Task: estimate the GGA-PBEsol result for Hf2V2N3 (I4/mmm).
Answer: bulk elastic modulus 248 GPa

Task: estimate the r2SCAN meta-GGA result for Ti3Al (Pmmn).
Answer: bulk elastic modulus 123 GPa
When Ti3Al (P63/mmc) is measured, the bulk modulus is 113 GPa.

Q: What does DFT-LDA give for ordered GeSe0.5S0.25Te0.25 (Cmmm)?
A: The bulk elastic modulus is 68 GPa.

Task: estimate the GGA-PBEsol result for Al5 Rh1 Ru4 (P4/mmm).
Answer: bulk elastic modulus 219 GPa

Task: estimate the PET-OMAD-S (machine-learned potential) result for Ag1 Au5 Cd2 (I4/mmm).
Answer: bulk elastic modulus 127 GPa

Task: estimate the SOGGA result for ordered Cd0.25Hg0.25Zn0.5Se (R3m).
Answer: bulk elastic modulus 58 GPa

Q: What does HSE06 hybrid DFT give for La4SnSe3 (I4/mmm)?
A: The bulk elastic modulus is 65 GPa.

Q: What does MACE-MPA-0 (machine-learned potential) give for Hf3 N4 V1 (P-6m2)?
A: The bulk elastic modulus is 240 GPa.

Task: estimate the PET-OMAD-S (machine-learned potential) result for Cu4 Hf1 Te4 (I-42m).
Answer: bulk elastic modulus 57 GPa

Task: estimate the PET-OMat-S (machine-learned potential) result for CaIn2Se4 (Fd-3m).
Answer: bulk elastic modulus 46 GPa

Task: estimate the PET-MAD-S 1.6 (machine-learned potential) result for BaNiBr6 (R-3m).
Answer: bulk elastic modulus 22 GPa

Q: What does GGA-PBEsol give for Al1 Pt1 Sn1 (F-43m)?
A: The bulk elastic modulus is 126 GPa.

Task: estimate the GGA-PBEsol result for In2Al2GaSb4As (Imm2).
Answer: bulk elastic modulus 51 GPa

Task: estimate the r2SCAN meta-GGA result for In5P3As2 (I-4m2).
Answer: bulk elastic modulus 64 GPa

Q: What does PET-OMat-S (machine-learned potential) give for K2 Na1 Sb1 (F-43m)?
A: The bulk elastic modulus is 15 GPa.

Q: What does DFT-LDA give for Al1 As1 P1 Tl1 (R3m)?
A: The bulk elastic modulus is 68 GPa.

Task: estimate the DFT-LDA result for C2BrNO (P-1).
Answer: bulk elastic modulus 10 GPa

Task: estimate the PET-OMat-S (machine-learned potential) result for Bi2 Mg1 Ni2 Y1 (P-3m1).
Answer: bulk elastic modulus 75 GPa

Q: What does PET-OMat-S+D3(BJ) (machine-learned potential) give for K1 Sb1 Sn1 (R3m)?
A: The bulk elastic modulus is 23 GPa.

Task: estimate the HSE06 hybrid DFT result for V2Ta3 (R-3m).
Answer: bulk elastic modulus 200 GPa

Q: What does PET-OMat-S (machine-learned potential) give for ordered Cd0.6Zn0.4Se0.2Te0.8 (R3m)?
A: The bulk elastic modulus is 38 GPa.

Task: estimate the SevenNet-l3i5 (machine-learned potential) result for As1 Ba2 K1 O5 (Immm).
Answer: bulk elastic modulus 60 GPa

Task: estimate the HISS result for Ga1 Hf2 N1 (P63/mmc).
Answer: bulk elastic modulus 181 GPa

Q: What does GGA-PBEsol give for Cd2 Hg1 Se1 Te2 (P3m1)?
A: The bulk elastic modulus is 44 GPa.